Simulation summary

tetragonal TaNb₅InSb [No. 99] by r²SCAN → formation energy per atom -0.11 eV per atom
AgCl [P63/mmc] by r²SCAN → maximum phonon frequency ω_max at the Gamma point (no NAC) 191 cm^-1, strongest IR peak intensity normalized to the sum of all IR intensities 69 %, IIR of the most intense line 146 km/mol per formula unit, total IR intensity per unit volume 4.96 km/mol per Å³, strongest IR peak wavenumber 119 cm^-1; vs experiment: AgCl (Fm-3m): highest zone-centre phonon = 119 cm⁻¹ (25 K, far-infrared reflection)
trigonal ordered GeSb₀.₅As₁.₅ [No. 156] by r2SCAN+rVV10 → total magnetic moment per atom 0.00 μB/atom
orthorhombic ThB₂C [No. 65], spin-orbit: if heavy by the Boltzmann equation for a metal (r2SCAN, scaled by Ziman's formula, with PBEsol's spin-orbit correction) → electrical resistivity due to phonon scattering at 77 K in the Ziman approximation, using r2SCAN with any correction for spin-orbit interaction 1.18 uOhm cm
orthorhombic YSbSe₃ [No. 62] by TASK → theoretical energy band gap 1.98 eV
rhombohedral HfSnO₃ [No. 148], carriers: holes by PBEsol, with the gap widened to HSE06's → optical dielectric constant ε∞ with the gap opened to match HSE06 4.0, static relative permittivity εr with the bandgap opened to match HSE06 14.0
orthorhombic Sc₂Ir₅Ge [No. 55] by r²SCAN → total magnetic moment per atom 0.00 μB/atom
orthorhombic GeO₂ [No. 60] by HSE06 → theoretical lowest direct bandgap 4.13 eV; vs experiment: GeO2 (rutile, P42/mnm): band gap = 4.68 eV